{"formula": "Al1 As3 In2", "sg": "P3m1", "case": "at the lattice parameters of In2GaAs3", "xc": "GGA-PBE", "calculated minimum direct energy gap [eV]": 0.214}
{"formula": "AgCu2Ti2", "sg": "R3m", "xc": "EAM (force field)", "K_0 [GPa]": 101}
{"formula": "S3 Se3 Sn2 Ti1", "sg": "P3m1", "case": "(0001) plane strained biaxially by -1.6%", "xc": "r²SCAN", "calculated bandgap [eV]": 0.00}
{"formula": "In1 N6 Sc5", "sg": "Cmmm", "case": "(100) plane strained biaxially by +1.5%", "xc": "PET-OMAD-S (machine-learned potential)", "atomic volume [Å³ per atom]": 11.6}
{"formula": "cubic zirconia", "sg": "Fm-3m", "xc": "WC", "electron band mass [mₑ]": 0.80}
{"formula": "Rb2SCl3I3", "sg": "R3m", "xc": "GGA-PBEsol", "electron band mass [mₑ]": 0.40}
{"formula": "Fe2 O5 Sr2", "sg": "Ima2", "case": "magnetic moments reversed on every other (100) plane", "xc": "GGA-PBEsol", "magnetization M [Bohr magnetons per atom]": 0.11}
{"formula": "D022 tantalum trialuminide", "xc": "GGA-PBEsol", "remark": "without LO-TO splitting", "highest-frequency Γ mode without LO–TO splitting [1/cm]": 360}
{"formula": "In1 O3 Sc1", "sg": "R3c", "xc": "GGA-PBEsol", "directionally averaged hole effective mass (harmonic mean) [mₑ]": 1.846, "modulus of rigidity (Hill average) [GPa]": 70.69, "VRH Young's modulus [GPa]": 186.9, "elastic modulus C11 [GPa]": 294.8, "elastic modulus C12 [GPa]": 154.0}
{"formula": "L10 PtZn", "sg": "P4/mmm", "xc": "PET-OMat-S (machine-learned potential)", "elastic modulus C44 [GPa]": 77.14, "Poisson's ratio (Voigt–Reuss–Hill average)": 0.335, "longitudinal wave velocity of the polycrystalline aggregate [km s⁻¹]": 4.159, "shear sound speed (polycrystalline) [km s⁻¹]": 2.070, "Debye temperature from elastic constants [K]": 282.8}
{"formula": "KLaTi2O6", "sg": "I-42m", "case": "+2% uniaxial strain along [001]", "xc": "GGA-PBEsol", "mean transverse normal strain [%]": -0.578}
{"formula": "Fe1 Mn1 Pd6", "sg": "P4/mmm", "case": "(001) plane strained biaxially by +0.75%", "xc": "RPBE", "magnetization M [Bohr magnetons per atom]": 1.09}
{"formula": "Cs2HfTiBr6", "sg": "P-3m1", "xc": "BLYP", "DOS near E_F (about ±0.2 eV) [states/eV per atom]": 0.300, "electron spin polarization in an energy window around E_F [%]": -16.73, "highest spin magnetic moment among all atomic sites [Bohr magnetons]": 1.216}
{"formula": "Bi1 O3 Sc1", "sg": "Cc", "case": "(100) plane strained biaxially by -3.6%", "measured": "unstrained Bi1 O3 Sc1 (C2): volume = 13.73 Å³/atom (diffraction)", "xc": "PET-MAD-S 1.6 (machine-learned potential)", "atomic volume [Å³ per atom]": 13.1}
{"formula": "Al2 Ge4 O11", "sg": "P-1", "xc": "MACE-MPA-0+D3(BJ) (machine-learned potential)", "lowest ω_opt(Γ) (< 0 if imaginary) [1/cm]": 59.34}
{"formula": "tetragonal barium titanate", "sg": "P4mm", "case": "(001) biaxial strain, ε_∥ = +1.5%, ε_⊥ = 0", "measured": "unstrained BaTiO3 (P4mm): highest zone-centre phonon = 515 cm⁻¹ (single crystal, Raman)", "xc": "rigid-ion Morse (force field)", "remark": "doubtful; without LO-TO splitting", "highest-frequency Γ mode without LO–TO splitting [1/cm]": 623}
{"formula": "Al3AsSb2", "sg": "P-4m2", "case": "+1.5% uniaxial strain along [001]", "xc": "HSE06@PBE", "calculated bandgap [eV]": 1.35}
{"formula": "As1 I1 Zn2", "sg": "P3m1", "xc": "MACE-MPA-0+D3(BJ) (machine-learned potential)", "atomic volume [Å³ per atom]": 27.7}
{"formula": "Ba2ZrTiO6", "sg": "Fm-3m", "case": "-2% biaxial strain in the (001) plane", "xc": "PET-OMat-S (machine-learned potential)", "lowest ω_opt(Γ) (< 0 if imaginary) [1/cm]": -115.8}
{"formula": "lanthanum lutetium oxide (LaLuO3)", "sg": "R-3c", "case": "under an applied pressure of 16 GPa", "xc": "GGA-PBEsol", "atomic volume [Å³ per atom]": 13.2}
{"formula": "Ba2CeSnO6", "sg": "P4/mmm", "xc": "MACE-MPA-0 (machine-learned potential)", "lowest ω_opt(Γ) (< 0 if imaginary) [1/cm]": -58.22}
{"formula": "C1 Cu3 Hg1", "sg": "Pm-3m", "xc": "r²SCAN", "atomic volume [Å³ per atom]": 12.6}
{"formula": "vacancy-ordered double perovskite rubidium hexachlorozirconate", "xc": "BLYP", "formation energy [eV atom⁻¹]": -2.23}
{"formula": "InAlN2", "sg": "Cm", "case": "Cm order with 54% unlike pairs", "xc": "GGA-PBEsol", "atomic volume [Å³ per atom]": 12.8}